Simulation summary

germanium(II) sulfide [R3m], under uniaxial strain of +1% in the [0001] direction
functional: GGA-PBEsol
remark: doubtful
c-axis length: 9.567 Å
maximum first-shell Ge–neighbour separation r_max: 2.845 Å

aurous iodide [P42/ncm]
functional: r2SCAN+D3(BJ)
remark: doubtful
c-axis length: 14.00 Å
mean nearest-neighbor separation: 2.622 Å
lab value: a = 4.35, c = 13.73 Å (tetragonal, powder)

As4IN [P3m1]
functional: rev-vdW-DF2
remark: doubtful
c-axis length: 23.83 Å

CuAu-ordered AlAs2Ga [P-4m2], under uniaxial strain of -1.5% in the [100] direction
functional: LDA
c-axis length: 5.651 Å
ρ: 4.656 g/cm3
mean nearest-neighbor separation: 2.421 Å
d_min(As–first shell): 2.420 Å
maximum first-shell As–neighbour separation r_max: 2.432 Å
average lateral strain: 0.365 %

ZrTi4N5 [I4/m], +1.2% uniaxial strain along [100]
functional: GGA-PBE
c-axis length: 4.338 Å
ρ: 5.718 g/cm3
mean nearest-neighbor separation: 2.109 Å
d_min(Ti–first shell): 2.083 Å
maximum first-shell Ti–neighbour separation r_max: 2.212 Å
average lateral strain: -0.238 %

monoclinic WO3 [P21/c]
functional: GGA-PBE
c-axis length: 7.845 Å
ρ: 6.709 g/cm3
lattice parameter β (conventional cell): 90.00 degrees
lab value: a = 7.297, b = 7.528, c = 7.68 Å (monoclinic, powder, P21/n setting, XRD Rietveld refinement, on the paper's own axes), density 7.21 g/cm³ (γ, monoclinic, distorted ReO3 type, 295 K)

Ti5Zr [P-6m2], under uniaxial strain of +1% in the [11-20] direction
functional: GGA-PBEsol
c-axis length: 14.09 Å
ρ: 5.161 g/cm3
mean nearest-neighbor separation: 2.832 Å
d_min(Ti–first shell): 2.803 Å
maximum first-shell Ti–neighbour separation r_max: 3.075 Å
average lateral strain: -0.320 %

ClNi3SbY2 [R3m]
functional: GGA-PBE
remark: doubtful
c-axis length: 14.97 Å

O6PbSrTi2 [I4mm], under uniaxial strain of +1.5% in the [100] direction
functional: GGA-PBE
c-axis length: 8.368 Å
ρ: 6.274 g/cm3
mean nearest-neighbor separation: 2.027 Å
d_min(O–first shell): 1.791 Å
maximum first-shell O–neighbour separation r_max: 1.984 Å
average lateral strain: -1.672 %

GeSi [P-6m2], (10-10)-plane biaxial strain: -0.5%
functional: GGA-PBE
c-axis length: 6.488 Å
ρ: 3.818 g/cm3
mean nearest-neighbor separation: 2.396 Å
d_min(Ge–first shell): 2.419 Å
maximum first-shell Ge–neighbour separation r_max: 2.491 Å
strain perpendicular to the (10-10) plane: 0.214 %

rutile hafnium dioxide, under uniaxial strain of +2.4% in the [100] direction
functional: GGA-PBEsol
c-axis length: 3.189 Å
ρ: 9.397 g/cm3
mean nearest-neighbor separation: 2.078 Å
d_min(Hf–first shell): 2.078 Å
maximum first-shell Hf–neighbour separation r_max: 2.084 Å
average lateral strain: -0.927 %
lab value: unstrained HfO2 (phase not stated): density 10.2 g/cm³

sodium hexafluoroarsenate(V) [R-3]
functional: GGA-PBE
c-axis length: 14.32 Å
ρ: 2.899 g/cm3
mean nearest-neighbor separation: 1.845 Å
lab value: a = 5.336, c = 13.979 Å (powder XRD)

zeta′-Au5Sn, (10-10)-plane biaxial strain: +1.6%
functional: r²SCAN
c-axis length: 14.67 Å
ρ: 16.42 g/cm3
mean nearest-neighbor separation: 2.901 Å
d_min(Au–first shell): 2.876 Å
maximum first-shell Au–neighbour separation r_max: 3.036 Å
strain perpendicular to the (10-10) plane: -2.159 %
lab value: unstrained Au5Sn (ζ', hcp, R32): density 17.08 g/cm³; unstrained Au5Sn (R32): a = 5.092, c = 14.333 Å (diffraction)

CdMg2Te4Zn [P-42m], under uniaxial strain of -1% in the [100] direction
functional: GGA-PBEsol
c-axis length: 6.389 Å
ρ: 4.764 g/cm3
mean nearest-neighbor separation: 2.701 Å
d_min(Te–first shell): 2.649 Å
maximum first-shell Te–neighbour separation r_max: 2.808 Å
average lateral strain: 0.401 %

Al2GaInP4 [R3m], (10-10)-plane biaxial strain: +1.5%
functional: GGA-PBEsol
c-axis length: 39.22 Å
ρ: 3.424 g/cm3
mean nearest-neighbor separation: 2.399 Å
d_min(Al–first shell): 2.374 Å
maximum first-shell Al–neighbour separation r_max: 2.410 Å
strain perpendicular to the (10-10) plane: -1.014 %

AlB3GaN5 [R3m], (11-20)-plane biaxial strain: +0.75%
functional: GGA-PBEsol
c-axis length: 34.83 Å
ρ: 4.179 g/cm3
mean nearest-neighbor separation: 1.630 Å
d_min(Ga–first shell): 1.835 Å
maximum first-shell Ga–neighbour separation r_max: 1.905 Å
strain perpendicular to the (11-20) plane: -0.403 %

AsIn2N [P3m1], (10-10)-plane biaxial strain: -0.5%
functional: GGA-PBEsol
c-axis length: 6.545 Å
ρ: 6.250 g/cm3
mean nearest-neighbor separation: 2.286 Å
d_min(As–first shell): 2.537 Å
maximum first-shell As–neighbour separation r_max: 2.644 Å
strain perpendicular to the (10-10) plane: 0.521 %

FHHf2 [P-4m2], at a pressure of 6 GPa
functional: GGA-PBE
remark: doubtful
c-axis length: 5.260 Å

BiPt2 [P4/nmm], (100)-plane biaxial strain: -0.5%
functional: GGA-PBE
c-axis length: 7.423 Å
ρ: 16.56 g/cm3
mean nearest-neighbor separation: 2.829 Å
d_min(Pt–first shell): 2.787 Å
maximum first-shell Pt–neighbour separation r_max: 2.937 Å
strain perpendicular to the (100) plane: 0.865 %

CuO [P42/mmc], -2% uniaxial strain along [100]
functional: GGA-PBE
c-axis length: 5.190 Å
ρ: 5.932 g/cm3
mean nearest-neighbor separation: 1.952 Å
d_min(O–first shell): 1.948 Å
maximum first-shell O–neighbour separation r_max: 1.966 Å
average lateral strain: 0.509 %
lab value: unstrained CuO (monoclinic, C2/c): density 6.45 g/cm³ (293 K)

CdHgO2 [P4/mmm], under uniaxial strain of +0.75% in the [100] direction
functional: GGA-PBEsol
c-axis length: 4.755 Å
ρ: 10.46 g/cm3
mean nearest-neighbor separation: 2.377 Å
d_min(Cd–first shell): 2.377 Å
maximum first-shell Cd–neighbour separation r_max: 2.400 Å
average lateral strain: -0.294 %

AlNbRu2 [P4/mmm], under uniaxial strain of -1.2% in the [100] direction
functional: GGA-PBE
c-axis length: 6.117 Å
ρ: 9.089 g/cm3
mean nearest-neighbor separation: 2.664 Å
d_min(Nb–first shell): 2.694 Å
maximum first-shell Nb–neighbour separation r_max: 2.694 Å
average lateral strain: 0.335 %

Au7Rb4Sn2 [R-3m], (11-20)-plane biaxial strain: +0.75%
functional: GGA-PBE
c-axis length: 29.76 Å
ρ: 7.827 g/cm3
mean nearest-neighbor separation: 2.980 Å
d_min(Au–first shell): 2.656 Å
maximum first-shell Au–neighbour separation r_max: 2.818 Å
strain perpendicular to the (11-20) plane: -0.840 %
lab value: unstrained Au7Rb4Sn2 (R-3m): a = 6.801, c = 29.09 Å (diffraction)

InN7Sc4Y2 [R3m], (11-20)-plane biaxial strain: +3%
functional: GGA-PBE
c-axis length: 57.85 Å
ρ: 5.115 g/cm3
mean nearest-neighbor separation: 2.336 Å
d_min(N–first shell): 2.290 Å
maximum first-shell N–neighbour separation r_max: 2.467 Å
strain perpendicular to the (11-20) plane: -1.413 %

AuCdSn2 [P-6m2], under uniaxial strain of -1.2% in the [11-20] direction
functional: GGA-PBE
c-axis length: 11.55 Å
ρ: 8.804 g/cm3
mean nearest-neighbor separation: 2.894 Å
d_min(Sn–first shell): 2.871 Å
maximum first-shell Sn–neighbour separation r_max: 3.120 Å
average lateral strain: 0.490 %

MoN2Ti [P3m1], (10-10)-plane biaxial strain: -4.5%
functional: GGA-PBEsol
c-axis length: 15.74 Å
ρ: 7.842 g/cm3
mean nearest-neighbor separation: 2.082 Å
d_min(Mo–first shell): 2.120 Å
maximum first-shell Mo–neighbour separation r_max: 2.144 Å
strain perpendicular to the (10-10) plane: 3.773 %

Rh2Cu [I4/mcm], +1% biaxial strain in the (100) plane
functional: GGA-PBE
c-axis length: 4.628 Å
ρ: 10.71 g/cm3
mean nearest-neighbor separation: 2.458 Å
d_min(Cu–first shell): 2.314 Å
maximum first-shell Cu–neighbour separation r_max: 2.570 Å
strain perpendicular to the (100) plane: -1.737 %

rutile iridium(IV) oxide, under uniaxial strain of -1.6% in the [100] direction
functional: GGA-PBE
c-axis length: 3.193 Å
ρ: 11.36 g/cm3
mean nearest-neighbor separation: 1.979 Å
d_min(O–first shell): 1.979 Å
maximum first-shell O–neighbour separation r_max: 2.013 Å
average lateral strain: 0.663 %
lab value: unstrained IrO2 (tetragonal, P42/mnm): a = 4.498, c = 3.154 Å, density 11.66 g/cm³

Al4NiPt3 [R3], under uniaxial strain of +1.5% in the [11-20] direction
functional: GGA-PBE
c-axis length: 8.365 Å
ρ: 10.85 g/cm3
mean nearest-neighbor separation: 2.536 Å
d_min(Pt–first shell): 2.525 Å
maximum first-shell Pt–neighbour separation r_max: 3.091 Å
average lateral strain: -0.474 %

chalcopyrite copper aluminium disulphide, under uniaxial strain of +2% in the [100] direction
functional: GGA-PBE
c-axis length: 10.47 Å
ρ: 3.401 g/cm3
mean nearest-neighbor separation: 2.295 Å
d_min(S–first shell): 2.283 Å
maximum first-shell S–neighbour separation r_max: 2.331 Å
average lateral strain: -0.721 %
lab value: unstrained CuAlS2 (chalcopyrite, I-42d): a = 5.323, c = 10.44 Å (298 K), density 3.47 g/cm³

GeNi4Si3 [R3], (10-10)-plane biaxial strain: -1.5%
functional: GGA-PBE
c-axis length: 7.895 Å
ρ: 6.874 g/cm3
mean nearest-neighbor separation: 2.376 Å
d_min(Ge–first shell): 2.421 Å
maximum first-shell Ge–neighbour separation r_max: 2.512 Å
strain perpendicular to the (10-10) plane: 1.758 %

LaMnRuSi2 [I-4m2], under uniaxial strain of +1.5% in the [100] direction
functional: GGA-PBEsol
c-axis length: 10.30 Å
ρ: 6.787 g/cm3
mean nearest-neighbor separation: 2.547 Å
d_min(Si–first shell): 2.390 Å
maximum first-shell Si–neighbour separation r_max: 2.630 Å
average lateral strain: -0.515 %